Task: estimate the r²SCANh result for hexagonal Re2C (space group P6_3/mmc, No. 194).
Answer: unit cell dimension a 2.840 Å and cell parameter along the c axis 9.805 Å
Experiment gives Re2C (P63/mmc) a = 2.842, c = 9.858 Å (powder XRD).

Q: What does GGA-PBEsol give for cubic GdIn3 (space group Pm-3m, No. 221)?
A: The unit cell dimension a is 4.579 Å.
Experimentally, it has a = 4.61 Å (AuCu3 type, X-ray diffraction).

Q: What does SCAN give for orthorhombic magnesium tetraboride (space group Pnma, No. 62)?
A: The unit cell dimension a is 5.466 Å, the cell parameter along the b axis is 4.367 Å and the cell parameter along the c axis is 7.385 Å.
In the lab, it shows a = 5.464, b = 4.428, c = 7.472 Å (diffraction, on the paper's own axes).

Task: estimate the optB86b-vdW result for antifluorite potassium selenide.
Answer: unit cell dimension a 7.633 Å
When K2Se (Fm-3m) is measured, a = 7.692 Å (antifluorite).

Task: estimate the LAK result for TlAgTe2 (space group I-4m2).
Answer: unit cell dimension a 3.697 Å and cell parameter along the c axis 19.277 Å
When it is measured, a = 3.92, c = 15.22 Å (diffraction).

Q: What does GGA-PBEsol give for tetragonal RbSn2Br5 (space group I4/mcm, No. 140)?
A: The unit cell dimension a is 8.227 Å and the cell parameter along the c axis is 14.868 Å.
Measurements on RbSn2Br5 (I4/mcm) find a = 8.433, c = 14.735 Å (tetragonal, (NH4)Pb2Br5 type, 295 K, neutron powder diffraction).

Task: estimate the vdW-DF-cx result for Cs2PdSe8 (space group I41/acd).
Answer: unit cell dimension a 14.894 Å and cell parameter along the c axis 12.732 Å

Task: estimate the GGA-PBEsol result for ICl (space group P21/c).
Answer: unit cell dimension a 12.394 Å, cell parameter along the b axis 4.331 Å, cell parameter along the c axis 11.692 Å and ∠(a, c) 114.00 °

Q: What does HSE06+D3 give for zinc-blende ZnS (space group F-43m, No. 216)?
A: The unit cell dimension a is 5.359 Å.
Experiment gives it a = 5.405 Å (zincblende).

Q: What does LAK give for foordite tin niobate?
A: The unit cell dimension a is 17.276 Å, the cell parameter along the b axis is 4.934 Å, the cell parameter along the c axis is 5.683 Å and the ∠(a, c) is 91.63 °.
As measured, SnNb2O6 (C2/c) has a = 17.12 Å (film, 20 nm, X-ray diffraction, on the paper's own axes).

Task: estimate the r²SCAN+rVV10 result for trigonal EuZn2P2 (space group P-3m1, No. 164).
Answer: unit cell dimension a 4.043 Å and cell parameter along the c axis 6.849 Å
Experimentally, it has a = 4.085, c = 7.002 Å (trigonal anti-La2O3 (CaAl2Si2) type, single crystal, 213 K, single-crystal X-ray diffraction).

Q: What does r²SCAN-L give for tetragonal zinc bromide (space group I4_1/acd, No. 142)?
A: The unit cell dimension a is 11.650 Å and the cell parameter along the c axis is 21.695 Å.
In experiments on it, a = 11.389, c = 21.773 Å (diffraction).

Task: estimate the r²SCAN+D3 result for hexagonal erbium disilicide (space group P6/mmm, No. 191).
Answer: unit cell dimension a 4.034 Å and cell parameter along the c axis 3.866 Å
In experiments on it, a = 3.78 Å (hexagonal).

Q: What does SCAN give for B33 HfPt (space group Cmcm)?
A: The unit cell dimension a is 3.380 Å, the cell parameter along the b axis is 10.201 Å and the cell parameter along the c axis is 4.216 Å.

Q: What does GGA-PBE give for tetragonal europium diselenide (space group I4/mcm, No. 140)?
A: The unit cell dimension a is 6.372 Å and the cell parameter along the c axis is 7.697 Å.
When it is measured, a = 6.396, c = 7.859 Å (tetragonal, single crystal, 273 K, single-crystal X-ray diffraction).

Q: What does rVV10 give for orthorhombic ZrPt (space group Cmcm, No. 63)?
A: The unit cell dimension a is 3.467 Å, the cell parameter along the b axis is 10.506 Å and the cell parameter along the c axis is 4.361 Å.

Q: What does r²SCAN give for tetragonal V5Ge3 (space group I4/mcm, No. 140)?
A: The unit cell dimension a is 9.609 Å and the cell parameter along the c axis is 4.838 Å.
Experiment gives V5Ge3 (I4/mcm) a = 9.55, c = 4.83 Å (W5Si3 type).

Q: What does GGA-PBE give for LaRhO3 (space group Pnma)?
A: The unit cell dimension a is 5.848 Å and the cell parameter along the b axis is 7.928 Å.
Measurements on it find a = 3.94 Å (perovskite, only a listed, on the paper's own axes).

Q: What does r²SCAN-L give for marcasite-type OsP2 (space group Pnnm)?
A: The unit cell dimension a is 5.115 Å, the cell parameter along the b axis is 5.929 Å and the cell parameter along the c axis is 2.960 Å.
When it is measured, a = 5.084, b = 5.874, c = 2.904 Å (120 K, diffraction, on the paper's own axes).

Q: What does GGA-PBE give for MoPt2-type VPt2?
A: The unit cell dimension a is 2.745 Å, the cell parameter along the b axis is 3.817 Å and the cell parameter along the c axis is 8.422 Å.
In experiments on it, a = 2.724, b = 8.302 Å (X-ray powder diffraction, on the paper's own axes).

Task: estimate the rev-vdW-DF2 result for orthorhombic molybdenum diiodide (space group Cmce, No. 64).
Answer: unit cell dimension a 15.805 Å, cell parameter along the b axis 12.608 Å and cell parameter along the c axis 12.602 Å
In the lab, it shows a = 15.803, b = 12.562, c = 12.562 Å (diffraction, on the paper's own axes).

Q: What does HSE06+D3 give for trirutile-type nickel tantalate (remark: D3 may have made this false)?
A: The unit cell dimension a is 4.698 Å and the cell parameter along the c axis is 9.068 Å.
Measurements on it find a = 4.722, c = 9.15 Å (tri-rutile, powder, diffraction).

Task: estimate the r²SCAN+D4 result for triclinic Pb2V2O5(SeO3)2 (space group P-1, No. 2).
Answer: unit cell dimension a 6.844 Å, cell parameter along the b axis 7.173 Å, cell parameter along the c axis 9.822 Å, interaxial angle alpha 96.62 °, ∠(a, c) 93.45 ° and lattice angle γ 95.54 °

Q: What does HSEsol give for CaF2-type cobalt disilicide?
A: The unit cell dimension a is 5.266 Å.
Measurements on CoSi2 (Fm-3m) find a = 5.367 Å (CaF2 type (C1), X-ray diffraction).

Q: What does GGA-PBEsol give for KBO2 (space group R-3c)?
A: The unit cell dimension a is 12.713 Å and the cell parameter along the c axis is 7.273 Å.
As measured, it has a = 12.76, c = 7.34 Å (diffraction).

Task: estimate the r²SCAN+rVV10 result for cubic IrSn2 (space group Fm-3m, No. 225).
Answer: unit cell dimension a 6.343 Å
When it is measured, a = 6.338 Å (fluorite type).

Q: What does RPBE give for fcc platinum?
A: The unit cell dimension a is 3.993 Å.
Experiment gives Pt (Fm-3m) a = 3.924 Å (cubic).

Task: estimate the GGA-PBEsol result for C15 ScCo2.
Answer: unit cell dimension a 6.743 Å
In the lab, it shows a = 6.921 Å (C15 Cu2Mg type).

Q: What does GGA-PBE give for CeVO4 (space group I41/amd)?
A: The unit cell dimension a is 7.379 Å and the cell parameter along the c axis is 6.470 Å.
When it is measured, a = 7.402, c = 6.498 Å (zircon, 300 K, neutron powder diffraction).

Task: estimate the optB88-vdW result for hexagonal lanthanum oxysulfide.
Answer: unit cell dimension a 4.056 Å and cell parameter along the c axis 6.951 Å
As measured, it has a = 4.04, c = 6.89 Å (Ce2O2S type).

Q: What does PBE+D3 give for perovskite KNiF3 (space group Pm-3m)?
A: The unit cell dimension a is 4.029 Å.
When it is measured, a = 4.01 Å (perovskite).

Task: estimate the AM05 result for C14 HfMn2 (space group P63/mmc).
Answer: unit cell dimension a 4.822 Å and cell parameter along the c axis 8.012 Å
As measured, it has a = 4.995, c = 8.213 Å (MgZn2 type, X-ray powder diffraction).